Computed values

Task: estimate the DFT (r2SCAN) result for a neutral Ir vacancy in LaIr3Ge2 (P6/mmm) (36-atom cell).
Answer: D(E) averaged from about 0.4 eV below to about 0.4 eV above E_F 0.374 states/eV per atom

Q: What does DFT-PBEsol give for a (11-20)-oriented ilmenite potassium metaantimonate surface (film 8.1 angstroms in thickness)?
A: The ionization potential (IP) is 6.35 eV.

Task: estimate the HSE06@PBE result for a (110)-oriented tetragonal Li2ClF surface (P4/mmm) (film 4.8 angstroms in thickness) (remark: doubtful: the cells may differ in a second way, such as a distortion that only some of them made, so their differences needn't come from the stated change).
Answer: calculated direct gap E_g,dir 7.785 eV

Q: What does TPSS give for orthorhombic Zn3Cd2Mg3S8 (Cmm2)?
A: The calculated energy band gap is 2.39 eV.

Q: What does PET-OMat-S (machine-learned potential) give for zinc-blende tantalum(IV) carbide?
A: The ΔH_f is -0.11 eV atom⁻¹.
As measured, TaC (phase not stated) has a formation enthalpy of -144.1 kJ/mol (single crystal, 298.15 K, extrapolated to x = 1 from TaC_x data, oxygen bomb calorimetry).

Task: estimate the DFT-PBEsol result for B substituting for C in TaMoCN (P-6m2) (12.5% B).
Answer: D(E) averaged from about 0.4 eV below to about 0.4 eV above E_F 0.436 states/eV per atom

Task: estimate the PBE+D3(BJ) result for a 2D sheet of tetragonal LiSbSe2 (P4/nmm) (number of layers: 2).
Answer: ⟨d_NN⟩ 2.674 Å, vertical distance between the top and bottom atoms 20.23 Å and mean interlayer spacing ⟨d⟩ 11.62 Å

Task: estimate the DFT-PBEsol result for Ni substituting for Co in ZrCo2 (Fd-3m) (1 in 16).
Answer: a-axis lattice constant 6.799 Å, doped-site bond distance d_avg, averaged over the 6 nearest neighbours 2.415 Å and ΔV_atom/V_atom 0.132 %

Q: What does DFT-PBEsol give for a sheet of Zr3TiS8?
A: The CBM depth below vacuum is 5.58 eV.

Q: What does DFT-PBE give for the (100) surface plane of monoclinic yttrium orthotantalate (YTaO4) (P21) (film 15.3 angstroms in thickness)?
A: The ionization potential (IP) is 6.82 eV.

Task: estimate the DFT (LDA) result for a (001)-oriented slab of RuTiSi (roughly 7 angstroms thick, using the ordered phase's crystallographic axes, outermost silicon atoms replaced by aluminum).
Answer: WF 3.93 eV

Q: What does LAK give for triclinic B2Si13Sn15 (P1) (intermediate pair) (remark: doubtful)?
A: The calculated largest spacing between adjacent energy levels near the Fermi level is 0.909 eV.

Q: What does DFT-PBEsol give for the (010) surface plane of monoclinic GST225 (Ge2Sb2Te5) (Cm) (film 12.0 angstroms in thickness)?
A: The surface energy γ is 0.23 J m-2.

Q: What does MACE-MPA-0 (machine-learned potential) give for V_Te^{0} in moncheite (platinum ditelluride) (27-site supercell, μ_Pt at the Pt-rich limit) (remark: doubtful: it includes the strain energy of another functional's geometry)?
A: The E_f is 0.94 eV.

Q: What does PBE+D3(BJ) give for MnBi2Te4 (R-3m)?
A: The a-axis lattice constant is 4.280 Å and the length of lattice vector c is 40.35 Å.
Experimentally, it has a = 4.328, c = 40.912 Å (single crystal, single-crystal X-ray diffraction).

Task: estimate the GFN1-xTB (tight binding) result for Cu_i^{0} in tetragonal copper (Cu) (I4/mmm) ((001) biaxial strain ε = -0.8%, 27-atom cell, relative to the pure elements) (remark: doubtful: it relaxed to a cell whose proportions differ from the given one's by over 8%).
Answer: E_f 3.26 eV

Task: estimate the MACE-MPA-0 (machine-learned potential) result for a (110)-oriented tetragonal HfTi2CN2 surface (I4/mmm) (film 8.8 angstroms in thickness).
Answer: surface energy γ 1.54 J m-2

Task: estimate the DFT-PBE result for orthorhombic nickel monogermanide (Pnma).
Answer: D(E) averaged from about 0.2 eV below to about 0.2 eV above E_F 0.272 states/eV per atom

Q: What does DFT (LDA) give for a (11-20)-oriented rhombohedral GaBAsSb surface (R3m) (film 7.6 angstroms in thickness)?
A: The CBM depth below vacuum is 4.55 eV.

Q: What does DFT-PBEsol give for a neutral F interstitial in In4AsN3 (P-43m) (32-atom cell)?
A: The largest displacement of a host atom is 0.076 Å.

Task: estimate the PET-OMat-S (machine-learned potential) result for Bi substituting for Sn in SnSi5Ge6 (P3m1) (1 in 4).
Answer: ΔE_sub 0.79 eV

Task: estimate the DFT-PBE result for In_Sn in trigonal BiSnCuAu (P3m1) (1 out of 9).
Answer: D(E) averaged from about 0.4 eV below to about 0.4 eV above E_F 0.386 states/eV per atom

Task: estimate the DFT (r2SCAN) result for the (100) surface of SiO2 (I41/amd) (3.5 Å film).
Answer: calculated direct gap E_g,dir 6.052 eV
In experiments on bulk SiO2 (P42/mnm), the optical gap is 8.75 eV (single crystal, 290 K, optical absorption threshold).

Q: What does DFT-PBEsol give for magnesium metagermanate ilmenite?
A: The frequency of the highest optical mode at Γ in the computed cell is 686.4 cm^-1.